First-principles data

Formula; Symmetry; Theory; Calculated E_gap [eV]; experiment
La2Pt3ScSi4; P-4m2, #115; r2SCAN; 0.00; -
C4F2KO2; P2/c, #13; r2SCAN; 4.29; -
K2O6PoTe; Fm-3m, #225; HSE06; 2.01; -
F6KMgRb2; I4/m, #87; HSE06; 0.38; -
YBi2RuO8; Cmmm; r2SCAN; 0.00; -
C6H10Br4FeN2; P21/m, #11; HSE06; 0.89; -
Ag3AsO4; C2/c, #15; HSE06; 1.30; Ag3AsO4 (P-43n): band gap 1.6 eV (powder)
Al3IrMg2; R-3m, #166; r2SCAN; 0.00; -
CuInTe2; R3m; HSE06; 0.00; CuInTe2 (chalcopyrite, I-42d): band gap 0.95 eV (298 K)
As2F14K4Sn; P-1, #2; r2SCAN; 5.39; -
AgCu2KTe2; C2/m, #12; r²SCAN+rVV10; 0.54; -
ZrTi2Ni6; P-1; r2SCAN; 0.00; -